YAuNi in Imma was studied in HSE12s+SOC (remark: doubtful: it relaxed to a cell whose proportions differ from the given one's by over 8%), where its volume per atom equals 18.1 A^3/atom. Within PET-OMAD-S (machine-learned potential), Cd2TeSe in P-4m2 is found to have a volume per atom of 31.1 A^3/atom. Within vdW-DF2, Ge3S5Se in R3 is found to have a volume per atom of 22.9 A^3/atom. GaAgSiSe4 in I-4 was studied in r2SCAN, where its volume per atom equals 24.8 A^3/atom. BiInSr2O6 in C2/m was studied in LDA, where its volume per atom equals 14.0 A^3/atom. Within PBEsol, Zn2Ge2P2SbAs in P1 is found to have a volume per atom of 22.2 A^3/atom. CoLaC2 in Amm2 was studied in r2SCAN, where its volume per atom equals 13.6 A^3/atom. Within SevenNet-l3i5+D3(BJ) (machine-learned potential), Sc2CaO4 in Fd-3m is found to have a volume per atom of 13.3 A^3/atom. In the lab, Sc2CaO4 (Pnma) shows a volume of 12.20 Å³/atom (diffraction). Nb2ZrCN2 in I4mm was studied in PBEsol, where its volume per atom equals 11.2 A^3/atom. Within r2SCAN+D3(BJ), Au2RbCsH6 in I-4m2 is found to have a volume per atom of 16.9 A^3/atom. Within PBEsol, ScSr2O3H in I4mm is found to have a volume per atom of 14.7 A^3/atom. Cu4Zn2Si2Se7S in Pm was studied in PBEsol, where its volume per atom equals 20.3 A^3/atom. PbMgSi2Sb4 in I-4 was studied in LDA (remark: doubtful: it relaxed to a cell whose proportions differ from the given one's by over 8%), where its volume per atom equals 30.1 A^3/atom. Re2SSeTe2 in R3m was studied in rVV10, where its volume per atom equals 23.0 A^3/atom. Within AM05, Al2CoY in Cmcm (+1.5% uniaxial strain along [100]) is found to have a volume per atom of 17.2 A^3/atom. Within PET-OMat-S (machine-learned potential), Al2ZnO4 spinel (-0.75% uniaxial strain along [111]) is found to have a volume per atom of 9.7 A^3/atom. Measurements on unstrained Al2ZnO4 (Fd-3m) find a volume of 9.46 Å³/atom (diffraction).